{"compound": "La3Sb2Se2Y", "space_group": "No. 6", "method": "r2SCAN meta-GGA", "computed electronic band gap [eV]": 0.00}
{"compound": "AuF6Fe", "space_group": "No. 148", "system": "(10-10) biaxial strain, ε = +1.6%", "method": "N12-SX", "computed electronic band gap [eV]": 2.36}
{"compound": "BaRh2GaP", "space_group": "Fmm2", "method": "DFT (PBEsol)", "computed electronic band gap [eV]": 0.00}
{"compound": "Ta2O5 (tantalum pentoxide)", "space_group": "No. 65", "system": "under +5.4% shear between [100] and [010]", "method": "HSE06 hybrid DFT", "computed electronic band gap [eV]": 3.79, "expt.": "unstrained Ta2O5 (Amm2): band gap 4.0 eV (powder, diffuse reflectance)"}